DFT results

With revPBE, we obtain for Si substituting for Ga (next to 1 As and 3 P) in Ga3PAsSb (P3m1) (1 in 12) a theoretical gap between filled and empty levels of 0.000 eV.

Calculations on a (100)-oriented D023 Al3Zr surface (10.0 Å thick layer) with r2SCAN yield a work function of 4.34 eV. As measured, Al3Zr (phase not stated) has a work function of 3.31 eV (1400 K, approximate).

Calculations on a neutral Se vacancy in a sheet of GaSe (under +2% of biaxial strain in its plane, 36-atom cell) with r2SCAN yield an ionization energy of 5.66 eV.

Calculations on InAu2Sb (No. 11) with PET-MAD-S 1.6 (machine-learned potential) yield a volume of 22.3 Å³ per atom.

Calculations on Th3Na (No. 221) with PBEsol yield a density of states within about 0.2 eV of the Fermi level of 1.506 states/eV per atom, a shear modulus (Hill average) of 23.01 GPa, a Young's modulus (Hill average) of 59.64 GPa, an elastic constant C11 of 63.37 GPa, an elastic constant C12 of 41.31 GPa and an elastic constant C44 of 37.47 GPa.

With RPBE, we obtain for a neutral vacancy on the Al sublattice (site 1 of 5) in Al5InP6 (No. 156) (vs. pure elements, 48 atoms/cell) (remark: doubtful: it includes the strain energy of another functional's geometry) a formation energy of 4.35 eV.

With SCAN, we obtain for a neutral Ga-on-P antisite in CuPt-ordered Ga2PAs (No. 160) (vs. pure elements, 28 atoms/cell) (remark: doubtful: it includes the strain energy of another functional's geometry) a formation energy of 2.64 eV.

With LDA, we obtain for a (010)-oriented VWO4 surface (No. 65) (6.7 Å thick layer) a mean distance to the nearest neighbour of 1.874 Å, a distance between the film's outermost nuclei of 6.625 Å and a shortest distance between two atoms of 1.766 Å.

With r2SCAN, we obtain for a neutral vacancy on the Th sublattice in TiThB4 (No. 65) (24-atom host supercell) a density of states within about 0.4 eV of the Fermi level of 0.331 states/eV per atom.

With WC, we obtain for RuNiSi4 (No. 123) a density of states within about 0.4 eV of the Fermi level of 0.325 states/eV per atom.

With PBE, we obtain for Al substituting for Ge in LaCu2Ge2 (I4/mmm) (1 in 10) a density of states within about 0.4 eV of the Fermi level of 0.310 states/eV per atom.

Calculations on a (110)-oriented AlInP2 surface (No. 26) (10.4 Å thick layer) with PBEsol yield a theoretical band gap of 1.49 eV. As measured, In0.5Al0.5P (zincblende random alloy, F-43m) has a smallest direct gap of 2.6 eV (film, low-temperature optical absorption).

Calculations on CrMo2N3 (No. 187) with LDA (remark: doubtful: it includes the strain energy of another functional's geometry) yield a formation energy of -0.99 eV per atom.

Calculations on a (10-11)-oriented ilmenite-type NbLiO3 surface (13.0 Å thick layer) with HSE06@PBE yield an electron affinity of 3.02 eV. As measured, NbLiO3 (R3c) has an electron affinity of 1.5 eV.

With GLLB-SC, we obtain for SnPbBr4 (No. 12) an electron effective mass of 0.51 electron masses.

With PBE, we obtain for a neutral Ru vacancy (site 1 of 3) in RuRhAl2 (Pm) (24-atom cell) a mean outward shift of the defect site's first shell of neighbours of -0.016 Å and a largest shift of a host atom of 0.030 Å.